Computed values

compound, symmetry, system, measured, theory, remark, result
ZnBeSe2, R3m, temperature: 300, -, Boltzmann equation in PBEsol, -, "mean lattice thermal conductivity at 300 K by the Boltzmann equation in PBEsol 22.94 W/(m K); lattice thermal conductivity in its worst direction at 300 K by the Boltzmann equation in PBEsol 19.24 W/(m K); ratio of the best direction's lattice thermal conductivity to the worst's at 300 K by the Boltzmann equation in PBEsol 1.29; mean width of the phonons, as a share of their frequency, at 300 K by the Boltzmann equation in PBEsol 0.60 %; share of the lattice thermal conductivity that is tunnelling between modes at 300 K by the Boltzmann equation in PBEsol 0.00 %"
copper titanium selenide (Cu₄TiSe₄), P4̄3m, temperature: 300, -, Boltzmann equation in PBEsol, -, "mean lattice thermal conductivity at 300 K by the Boltzmann equation in PBEsol 4.00 W/(m K); lattice thermal conductivity in its worst direction at 300 K by the Boltzmann equation in PBEsol 4.00 W/(m K); ratio of the best direction's lattice thermal conductivity to the worst's at 300 K by the Boltzmann equation in PBEsol 1.00; mean width of the phonons, as a share of their frequency, at 300 K by the Boltzmann equation in PBEsol 3.09 %; share of the lattice thermal conductivity that is tunnelling between modes at 300 K by the Boltzmann equation in PBEsol 2.85 %"
erbium hafnium sulfide (Er₂HfS₅), C2/m, temperature: 300, -, Boltzmann equation in PBEsol, -, "mean lattice thermal conductivity at 300 K by the Boltzmann equation in PBEsol 4.99 W/(m K); lattice thermal conductivity in its worst direction at 300 K by the Boltzmann equation in PBEsol 1.84 W/(m K); ratio of the best direction's lattice thermal conductivity to the worst's at 300 K by the Boltzmann equation in PBEsol 3.92; mean width of the phonons, as a share of their frequency, at 300 K by the Boltzmann equation in PBEsol 2.20 %; share of the lattice thermal conductivity that is tunnelling between modes at 300 K by the Boltzmann equation in PBEsol 3.00 %"
zinc-blende CdTe, F4̄3m, temperature: 300, thermal conductivity = 0.06 W/(cm K) (300 K), Boltzmann equation in PBEsol, -, "mean lattice thermal conductivity at 300 K by the Boltzmann equation in PBEsol 6.02 W/(m K); lattice thermal conductivity in its worst direction at 300 K by the Boltzmann equation in PBEsol 6.02 W/(m K); ratio of the best direction's lattice thermal conductivity to the worst's at 300 K by the Boltzmann equation in PBEsol 1.00; mean width of the phonons, as a share of their frequency, at 300 K by the Boltzmann equation in PBEsol 2.62 %; share of the lattice thermal conductivity that is tunnelling between modes at 300 K by the Boltzmann equation in PBEsol 1.57 %"
HfSnO4, Cmmm, "temperature: 300, grain: 20", -, Boltzmann equation in PBEsol, -, "mean lattice thermal conductivity at 300 K by the Boltzmann equation in PBEsol 28.77 W/(m K); lattice thermal conductivity in its worst direction at 300 K by the Boltzmann equation in PBEsol 22.30 W/(m K); ratio of the best direction's lattice thermal conductivity to the worst's at 300 K by the Boltzmann equation in PBEsol 1.83; mean width of the phonons, as a share of their frequency, at 300 K by the Boltzmann equation in PBEsol 1.16 %; share of the lattice thermal conductivity that is tunnelling between modes at 300 K by the Boltzmann equation in PBEsol 0.99 %; mean lattice thermal conductivity in grains of 20 nm at 300 K by the Boltzmann equation in PBEsol 8.86 W/(m K)"
beta-Si3N4, P63/m, "temperature: 300, grain: 20", "thermal conductivity = 0.3 W/(cm K) (β, ceramic, 298 K, hot-pressed)", Boltzmann equation in PBEsol, -, "mean lattice thermal conductivity at 300 K by the Boltzmann equation in PBEsol 153.06 W/(m K); lattice thermal conductivity in its worst direction at 300 K by the Boltzmann equation in PBEsol 102.97 W/(m K); ratio of the best direction's lattice thermal conductivity to the worst's at 300 K by the Boltzmann equation in PBEsol 2.46; mean width of the phonons, as a share of their frequency, at 300 K by the Boltzmann equation in PBEsol 0.21 %; share of the lattice thermal conductivity that is tunnelling between modes at 300 K by the Boltzmann equation in PBEsol 0.15 %; mean lattice thermal conductivity in grains of 20 nm at 300 K by the Boltzmann equation in PBEsol 22.41 W/(m K)"
LiBO₂, I4̄2d, temperature: 300, -, Boltzmann equation in PBEsol, -, "mean lattice thermal conductivity at 300 K by the Boltzmann equation in PBEsol 32.71 W/(m K); lattice thermal conductivity in its worst direction at 300 K by the Boltzmann equation in PBEsol 31.54 W/(m K); ratio of the best direction's lattice thermal conductivity to the worst's at 300 K by the Boltzmann equation in PBEsol 1.11; mean width of the phonons, as a share of their frequency, at 300 K by the Boltzmann equation in PBEsol 0.80 %; share of the lattice thermal conductivity that is tunnelling between modes at 300 K by the Boltzmann equation in PBEsol 1.00 %"
CuZnVO4, R3, temperature: 300, -, Boltzmann equation in PBEsol, -, "mean lattice thermal conductivity at 300 K by the Boltzmann equation in PBEsol 0.79 W/(m K); lattice thermal conductivity in its worst direction at 300 K by the Boltzmann equation in PBEsol 0.68 W/(m K); ratio of the best direction's lattice thermal conductivity to the worst's at 300 K by the Boltzmann equation in PBEsol 1.49; mean width of the phonons, as a share of their frequency, at 300 K by the Boltzmann equation in PBEsol 6.95 %; share of the lattice thermal conductivity that is tunnelling between modes at 300 K by the Boltzmann equation in PBEsol 54.61 %"
CaSn4Te5, I4/m, temperature: 300, -, Boltzmann equation in PBEsol, -, "mean lattice thermal conductivity at 300 K by the Boltzmann equation in PBEsol 2.29 W/(m K); lattice thermal conductivity in its worst direction at 300 K by the Boltzmann equation in PBEsol 2.00 W/(m K); ratio of the best direction's lattice thermal conductivity to the worst's at 300 K by the Boltzmann equation in PBEsol 1.44; mean width of the phonons, as a share of their frequency, at 300 K by the Boltzmann equation in PBEsol 3.52 %; share of the lattice thermal conductivity that is tunnelling between modes at 300 K by the Boltzmann equation in PBEsol 12.29 %"
potassium aluminum oxide (K₅AlO₄), Pbca, temperature: 300, -, Boltzmann equation in PBEsol, -, "mean lattice thermal conductivity at 300 K by the Boltzmann equation in PBEsol 0.81 W/(m K); lattice thermal conductivity in its worst direction at 300 K by the Boltzmann equation in PBEsol 0.76 W/(m K); ratio of the best direction's lattice thermal conductivity to the worst's at 300 K by the Boltzmann equation in PBEsol 1.15; mean width of the phonons, as a share of their frequency, at 300 K by the Boltzmann equation in PBEsol 5.15 %; share of the lattice thermal conductivity that is tunnelling between modes at 300 K by the Boltzmann equation in PBEsol 55.68 %"
TlPbTa₃O₇(TeO₃)F₂, P2₁2₁2₁, temperature: 300, -, Boltzmann equation in PBEsol, -, "mean lattice thermal conductivity at 300 K by the Boltzmann equation in PBEsol 0.68 W/(m K); lattice thermal conductivity in its worst direction at 300 K by the Boltzmann equation in PBEsol 0.61 W/(m K); ratio of the best direction's lattice thermal conductivity to the worst's at 300 K by the Boltzmann equation in PBEsol 1.20; mean width of the phonons, as a share of their frequency, at 300 K by the Boltzmann equation in PBEsol 5.51 %; share of the lattice thermal conductivity that is tunnelling between modes at 300 K by the Boltzmann equation in PBEsol 77.40 %"
TlSe-type TlInTe₂, -, temperature: 300, thermal conductivity = 0.5 W/(m K) (295 K), Boltzmann equation in PBEsol, -, "mean lattice thermal conductivity at 300 K by the Boltzmann equation in PBEsol 0.45 W/(m K); lattice thermal conductivity in its worst direction at 300 K by the Boltzmann equation in PBEsol 0.26 W/(m K); ratio of the best direction's lattice thermal conductivity to the worst's at 300 K by the Boltzmann equation in PBEsol 3.15; mean width of the phonons, as a share of their frequency, at 300 K by the Boltzmann equation in PBEsol 7.58 %; share of the lattice thermal conductivity that is tunnelling between modes at 300 K by the Boltzmann equation in PBEsol 13.67 %"
strontium tungsten oxide (SrWO₄), P2₁/c, temperature: 300, "SrWO4 (I41/a): thermal conductivity = 3 W/(m K) (single crystal, 298 K)", Boltzmann equation in PBEsol, -, "mean lattice thermal conductivity at 300 K by the Boltzmann equation in PBEsol 1.03 W/(m K); lattice thermal conductivity in its worst direction at 300 K by the Boltzmann equation in PBEsol 0.81 W/(m K); ratio of the best direction's lattice thermal conductivity to the worst's at 300 K by the Boltzmann equation in PBEsol 1.47; mean width of the phonons, as a share of their frequency, at 300 K by the Boltzmann equation in PBEsol 4.69 %; share of the lattice thermal conductivity that is tunnelling between modes at 300 K by the Boltzmann equation in PBEsol 48.75 %"
copper mercury indium telluride (CuHgInTe₃), P222₁, temperature: 300, -, Boltzmann equation in PBEsol, without scattering by electrons, mean lattice thermal conductivity at 300 K by the Boltzmann equation in PBEsol 1.52 W/(m K); lattice thermal conductivity in its worst direction at 300 K by the Boltzmann equation in PBEsol 1.14 W/(m K); ratio of the best direction's lattice thermal conductivity to the worst's at 300 K by the Boltzmann equation in PBEsol 1.51
ScAl(BO₃)₂, R3̄, "temperature: 300, grain: 20", -, Boltzmann equation in PBEsol, -, "mean lattice thermal conductivity at 300 K by the Boltzmann equation in PBEsol 18.81 W/(m K); lattice thermal conductivity in its worst direction at 300 K by the Boltzmann equation in PBEsol 16.91 W/(m K); ratio of the best direction's lattice thermal conductivity to the worst's at 300 K by the Boltzmann equation in PBEsol 1.17; mean width of the phonons, as a share of their frequency, at 300 K by the Boltzmann equation in PBEsol 0.90 %; share of the lattice thermal conductivity that is tunnelling between modes at 300 K by the Boltzmann equation in PBEsol 2.00 %; mean lattice thermal conductivity in grains of 20 nm at 300 K by the Boltzmann equation in PBEsol 7.31 W/(m K)"